{"formula": "GaAlBi2", "sg": "P3m1", "xc": "PBE+D3", "remark": "without LO-TO splitting", "highest-frequency Γ mode without LO–TO splitting [cm-1]": 281}
{"formula": "tetragonal Ge3 S2 Se1", "sg": "I4/mmm, no. 139", "xc": "PET-MAD-S 1.6 (machine-learned potential)", "remark": "without LO-TO splitting", "highest-frequency Γ mode without LO–TO splitting [cm-1]": 193}
{"formula": "trigonal Mg1 Nb2 O9 Pb3", "sg": "P-3m1, no. 164", "xc": "DFT-PBE", "remark": "without LO-TO splitting", "highest-frequency Γ mode without LO–TO splitting [cm-1]": 795}
{"formula": "cubic BaZrO3", "sg": "Pm-3m", "case": "started as P4mm", "xc": "DFT-PBEsol", "remark": "without LO-TO splitting", "highest-frequency Γ mode without LO–TO splitting [cm-1]": 502, "experiment": "highest zone-centre phonon 520 cm⁻¹ (cubic perovskite, ceramic, IR spectroscopy)"}
{"formula": "alpha-Ti", "case": "shear strain of +3.6% between the [0001] and [1-100] directions", "xc": "PET-MAD-S 1.6 (machine-learned potential)", "remark": "without LO-TO splitting", "highest-frequency Γ mode without LO–TO splitting [cm-1]": 193}
{"formula": "tetragonal Ag1 Mg2 Pd1", "sg": "P4/mmm, no. 123", "case": "under biaxial strain of +3.6% in the (110) plane", "xc": "DFT (r2SCAN)", "remark": "without LO-TO splitting", "highest-frequency Γ mode without LO–TO splitting [cm-1]": 262}
{"formula": "trigonal Co1 Ni1 Pd1", "sg": "P3m1, no. 156", "xc": "EAM (force field)", "remark": "without LO-TO splitting", "highest-frequency Γ mode without LO–TO splitting [cm-1]": 263}
{"formula": "hexagonal N1 Sc1", "sg": "P63mc, no. 186", "case": "in the unit cell of InN", "xc": "PET-OMat-S (machine-learned potential)", "remark": "without LO-TO splitting", "highest-frequency Γ mode without LO–TO splitting [cm-1]": 507, "experiment": "N1 Sc1 (Fm-3m): highest zone-centre phonon 340.7 cm⁻¹ (film, spectroscopic ellipsometry)"}
{"formula": "lonsdaleite (C)", "sg": "P63/mmc", "xc": "DFT (r2SCAN)", "remark": "without LO-TO splitting", "highest-frequency Γ mode without LO–TO splitting [cm-1]": 1330, "experiment": "C (diamond, Fd-3m): highest zone-centre phonon 1332 cm⁻¹ (single crystal, Raman)"}
{"formula": "CsCl-type PdAl", "case": "(110) biaxial strain, ε_∥ = +1%, ε_⊥ = 0", "xc": "DFT-PBE", "remark": "without LO-TO splitting", "highest-frequency Γ mode without LO–TO splitting [cm-1]": 218}
{"formula": "hexagonal Hf", "sg": "P6/mmm, no. 191", "xc": "DFT-PBEsol", "remark": "without LO-TO splitting", "highest-frequency Γ mode without LO–TO splitting [cm-1]": 118}
{"formula": "zinc blende CuCl", "sg": "F-43m, no. 216", "case": "uniaxially strained by +3% along [110]", "xc": "PET-OMAD-S+D3(BJ) (machine-learned potential)", "remark": "without LO-TO splitting", "highest-frequency Γ mode without LO–TO splitting [cm-1]": 202, "experiment": "unstrained CuCl (F-43m): highest zone-centre phonon 166 cm⁻¹ (4.2 K, inelastic neutron scattering)"}